DFT results

In experiments on unstrained YNbO4 (C2/c), the band gap is 4.1 eV (powder, absorption edge and luminescence excitation). Within vdW-DF-C09, YNbO4 (Cmmm) (in the TiNbO4 lattice) is found to have a theoretical smallest direct gap of 2.488 eV.
Ti3HfCN3 (R3m) was studied in AM05, where its density of states within about 0.2 eV of the Fermi energy equals 0.359 states/eV per atom.
C (Fd-3m) was studied in AIREBO (force field) (remark: doubtful: it includes the strain energy of another functional's geometry), where its energy difference ΔE with respect to the P63/mmc phase equals -3.35 meV atom⁻¹.
SnCd2SeTe2 (P3m1) was studied in r²SCAN+rVV10 (remark: doubtful: it includes the strain energy of another functional's geometry), where its enthalpy of formation equals -0.43 eV/atom.
Within PBEsol, wurtzite GaN (P63mc) is found to have a min. optical phonon freq. at Γ (imag. as negative) of 136.1 1/cm.
CSi3 (R3m) ((0001) in-plane biaxial strain of -1.2%) was studied in MACE-MPA-0 (machine-learned potential), where its strain-induced change in total energy equals 1.245 meV atom⁻¹ and its avg. in-plane stress (+ = tension) equals -1.072 GPa.
Within r²SCAN, ordered Cd0.5Zn0.5Ge2O5 (Amm2) ((001) in-plane biaxial strain of -1.6%) (remark: doubtful) is found to have a hole conductivity effective mass (directional harmonic mean) of 1.282 m_e.
Rb2NaYF6 (Fm-3m) (in the Cs2NaYF6 lattice) was studied in PET-MAD-S 1.6+D3(BJ) (machine-learned potential), where its isotropic shear modulus μ (Hill approximation) equals 19.71 GPa, its Hill Young's modulus E_H equals 48.28 GPa, its elastic tensor component C11 equals 61.04 GPa, its elastic tensor component C12 equals 13.36 GPa, its elastic tensor component C44 equals 17.35 GPa and its ν_H equals 0.225.
Within PBEsol, LiAg3O2 (Ibam) is found to have a hole conductivity effective mass (directional harmonic mean) of 0.489 m_e.
Within PBE, Al2CS (R3m) is found to have a theoretical electronic band gap of 0.92 eV.
ordered Al0.25Ga0.75N (Cc) was studied in PBE+D3 (remark: doubtful: it includes the strain energy of another functional's geometry), where its E − E(Cm order, 42% unlike pairs) equals -0.960 meV atom⁻¹.
As measured, unstrained LiAsF6 (R-3) has a highest zone-centre phonon of 712 cm⁻¹ (powder, infrared absorption). LiAsF6 (R-3) (in the LiPF6 lattice) was studied in PBEsol (remark: without LO-TO splitting), where its highest optical phonon frequency at Γ equals 674 1/cm.
Ba2ZrPbO6 (P4/mmm) ((110) in-plane biaxial strain of -1%) was studied in PBE (remark: doubtful), where its hole conductivity effective mass (directional harmonic mean) equals 1.190 m_e.
ordered Sn0.75Ge0.25O2 (Cmmm) (+1% strain applied along the [010] axis) was studied in PBEsol, where its maximum distance from Sn to its first-shell neighbors equals 2.097 Å and its average transverse strain equals -0.099 %.
Within MACE-MPA-0 (machine-learned potential), Li2Fe2CS (P4mm) is found to have a mean atomic volume of 12.5 Å3/atom.
Measurements on unstrained GeS0.5Se0.5 (alloy, Pnma) find a smallest direct gap of 1.38 eV (polarised absorption and photoreflectance). ordered GeS0.5Se0.5 (Pmn21) (-0.5% strain applied along the [100] axis) was studied in GW (G0W0@PBE), where its theoretical smallest direct gap equals 1.416 eV.
ordered W0.5Mo0.5S2 (Pmma) was studied in r²SCAN+rVV10 (remark: doubtful: it includes the strain energy of another functional's geometry), where its enthalpy of formation equals -1.02 eV/atom.
Mn3Fe4Co (C2/m) (-1% strain applied along the [100] axis) was studied in MEAM (force field), where its strain-induced change in total energy equals 0.623 meV atom⁻¹ and its uniaxial stress (tension positive) equals -1.662 GPa.
Within PBE, ordered Al0.75In0.25As (P-43m) (-0.5% strain applied along the [110] axis) (remark: doubtful) is found to have an ε_∞ (isotropic average) of 10.78 and a static refractive index n(0) averaged over directions of 3.283.
TiCrAlC (P3m1) (under an applied pressure of 4 GPa) was studied in PBEsol, where its ΔV/V_0 equals -2.202 %.
In experiments on unstrained NiSb (NiAs type, P63/mmc), a = 3.93, c = 5.12 Å. In experiments on unstrained NiSb (breithauptite, P63/mmc), the density is 8.639 g/cm³ (X-ray density). breithauptite (NiSb) ((0001) in-plane biaxial strain of -1.5%) was studied in PBE, where its unit-cell edge length a equals 3.910 Å, its unit-cell edge length c equals 5.228 Å, its theoretical density equals 8.659 g/cm3, its average nearest-neighbor distance equals 2.608 Å, its shortest Sb–neighbor distance in the first coordination shell equals 2.608 Å and its maximum distance from Sb to its first-shell neighbors equals 2.608 Å.
SnPbBr4 (P2/m) was studied in GW (G0W0@LDA), where its theoretical electronic band gap equals 3.11 eV.
Measurements on unstrained ZnS (sphalerite, F-43m) find a band gap of 3.6 eV. Within HSE06@PBE, cubic ZnS (+1% strain applied along the [111] axis) is found to have a theoretical electronic band gap of 3.35 eV.
Experiment gives SnO2 (phase not stated) a density of 6950 kg/m³ (tetragonal). SnO2 (C2221) was studied in PBE, where its theoretical density equals 3.559 g/cm3, its average nearest-neighbor distance equals 1.953 Å, its unit-cell edge length a equals 5.733 Å, its b equals 10.06 Å, its unit-cell edge length c equals 9.755 Å and its average nearest-neighbor distance at the 4-coordinate Sn site equals 1.962 Å.
Within PET-MAD-S 1.6 (machine-learned potential), YScAlN3 (P3m1) is found to have an isotropic shear modulus μ (Hill approximation) of 121.5 GPa, a Hill Young's modulus E_H of 300.0 GPa, an elastic tensor component C11 of 356.5 GPa, an elastic tensor component C12 of 124.5 GPa, an elastic tensor component C13 of 78.65 GPa and an elastic tensor component C33 of 422.2 GPa.
When Si (Fd-3m) is measured, the hole mass is 0.54 m_e. Within GFN1-xTB (tight binding), lonsdaleite Si is found to have a hole conductivity effective mass (directional harmonic mean) of 0.380 m_e.
Within LAK, ordered Sr0.5Ca0.5TiO3 (P4/mmm) is found to have a theoretical electronic band gap of 2.51 eV.
Within PBE, WFe2B3 (C2/m) is found to have a theoretical density of 10.07 g/cm3, an average nearest-neighbor distance of 1.991 Å, a unit-cell edge length a of 7.952 Å, a b of 3.053 Å, a unit-cell edge length c of 8.911 Å and a conventional unit cell angle β of 90.51 degrees.
ordered SnHg2Se1.5Te1.5 (Cm) was studied in PBEsol, where its mean first-shell distance at the Hg site equals 2.953 Å.
Within r²SCAN, ordered CdS0.4Se0.2Te0.4 (R3m) (-0.75% strain applied along the [0001] axis) is found to have a strain-induced change in total energy of 0.308 meV atom⁻¹ and a uniaxial stress (tension positive) of -0.441 GPa.
Within GFN1-xTB (tight binding), ordered Ge0.125Si0.875C (P3m1) is found to have a mean atomic volume of 11.4 Å3/atom.
An ultrathin sheet of Sn2ZnO3 (isotropic in-plane strain of +4%) was studied in vdW-DF-C09 (remark: doubtful: it relaxed to a cell whose proportions differ from the given one's by over 8%), where its ionisation energy equals 4.95 eV.